Calculations on YAlN<sub>2</sub> (P3m1, #156) with DFT-r2SCAN yield a harmonic mean of the directional hole effective masses of 1.810 m₀.
Calculations on MoPt4 (I4/m) (-0.5% biaxial strain in the (001) plane) with DFT-r2SCAN yield a unit-cell parameter a of 6.205 Å, a unit-cell parameter c of 3.927 Å, a density ρ of 19.25 g/cc, an average nearest-neighbour interatomic distance of 2.744 Å, a min. Mo–1NN distance of 2.759 Å and a maximum first-shell Mo–neighbour separation r<sub>max</sub> of 2.774 Å.
With HSE12, we obtain for L10 ZnPt (P4/mmm, #123) (constrained to the MnPt lattice) an average DOS within approximately ±0.4 eV of the Fermi level of 0.196 states/eV per atom and a maximum phonon frequency at Γ (simulation cell) of 163.6 1/cm.
Calculations on double perovskite Sr2AlTaO6 (Fm-3m) (-2.4% uniaxial strain along [001]) with PET-OMat-S (machine-learned potential) yield an E<sub>strained</sub> − E<sub>unstrained</sub> of 5.449 meV atom⁻¹ and a uniaxial stress (tension positive) of -6.176 GPa.
With DFT-PBEsol, we obtain for Sn3Si2Ge (Imm2) (-1% biaxial strain in the (001) plane) an E<sub>strained</sub> − E<sub>unstrained</sub> of 1.747 meV atom⁻¹ and an average in-plane stress (tensile positive) of -1.033 GPa.
With r²SCAN+D3(BJ)-ATM, we obtain for In<sub>2</sub>GaAl<sub>2</sub>Sb<sub>5</sub> (R3m, #160) (under 2 GPa pressure) a cell volume per atom of 30.1 Å³ per atom.
With r²SCAN+D4, we obtain for ZnGa<sub>2</sub>SiAsP<sub>3</sub> (Cm, #8) a mixing energy relative to ZnGa<sub>2</sub>SiAs<sub>4</sub> and ZnGa<sub>2</sub>SiP<sub>4</sub> in the I-42m structure of 4.001 meV atom⁻¹.
Calculations on CaZnOS (P6<sub>3</sub>mc, #186) (ε_[11-20] = -1.5%, uniaxial) with DFT-r2SCAN yield a unit-cell parameter a of 3.749 Å, a unit-cell parameter c of 11.39 Å, a density ρ of 3.715 g/cc, an average nearest-neighbour interatomic distance of 2.102 Å, a min. O–1NN distance of 1.897 Å and a maximum first-shell O–neighbour separation r<sub>max</sub> of 1.897 Å. In the lab, unstrained CaZnOS (hexagonal, P63mc) shows a = 3.757 Å and a density of 3.66 g/cm³ (calculated from lattice parameters).
Calculations on Sn<sub>4</sub>GeSi<sub>3</sub> (R3m, #160) (applied [1-100]–[0001] shear of +6.75%) with HISS yield an E<sub>strained</sub> − E<sub>unstrained</sub> of 14.55 meV atom⁻¹ and a tangential stress of 2.577 GPa.
Calculations on CrCu<sub>8</sub> (I4/mmm, #139) with DFT-PBEsol yield a polycrystalline transverse sound velocity of 2.521 km s⁻¹ and a Debye temperature from elastic constants of 371.8 K.
With HISS, we obtain for InGa<sub>2</sub>AsSb<sub>2</sub> (P3m1, #156) (-1.5% (10-10) biaxial strain) a cell volume per atom of 27.8 Å³ per atom.
Calculations on LaCuZn<sub>2</sub> (R3m, #160) (constrained to the LaPtZn<sub>2</sub> lattice) with HSE12s yield an average DOS within approximately ±0.2 eV of the Fermi level of 0.690 states/eV per atom and an average v<sub>F</sub> of 3.911 10⁵ m/s.
Calculations on LaBi<sub>2</sub>O<sub>4</sub>Br (P4/mmm, #123) (ε_[100] = +1.6%, uniaxial) with DFT-PBEsol yield a cell volume per atom of 18.1 Å³ per atom.
Calculations on Sc4SSe5 (C2/m) with DFT-PBEsol yield a ΔH<sub>f</sub> of -1.69 eV/atom.
With PET-OMat-S (machine-learned potential), we obtain for V<sub>2</sub>IrC (R3m, #160) (ε_[11-20] = +1%, uniaxial) (remark: without LO-TO splitting) a highest optical phonon frequency at Γ of 728 1/cm.
With DFT-r2SCAN, we obtain for LaScF<sub>6</sub> (Fm-3m, #225) a calculated minimum vertical band gap of 7.656 eV.
Calculations on TaIr (P4/mmm) with HSE12s yield a cell volume per atom of 15.6 Å³ per atom. Measurements on TaIr (Pmma) find a volume of 15.47 Å³/atom (diffraction).
Calculations on ScRu<sub>2</sub>Ga (Fm-3m, #225) with DFT-r2SCAN yield a ρ(300 K) of 32.6 μΩ·cm.
Calculations on Sc2PBi (P63/mmc) with OFR2 yield a calculated energy band gap of 0.00 eV.
With DFT-PBEsol, we obtain for monoclinic Ca6S4SeTe (C2) (remark: doubtful) a CBM effective mass of 0.39 m₀.
With DFT-HSE06, we obtain for VW2 (I4/mmm) (+4.5% shear strain between [001] and [110]) (remark: without LO-TO splitting) a highest optical phonon frequency at Γ of 330 1/cm.
Calculations on BaFeAsO<sub>6</sub> (P312, #149) with DFT-r2SCAN (remark: not the ground state; without LO-TO splitting) yield a highest optical phonon frequency at Γ of 714 1/cm.
With DFT-r2SCAN, we obtain for KLiO (I4/mmm, #139) (remark: doubtful) a harmonic mean of the directional hole effective masses of 4.057 m₀.
Calculations on Al4BAs3Sb2 (R3m) with DFT-PBEsol (remark: without LO-TO splitting) yield a highest optical phonon frequency at Γ of 596 1/cm.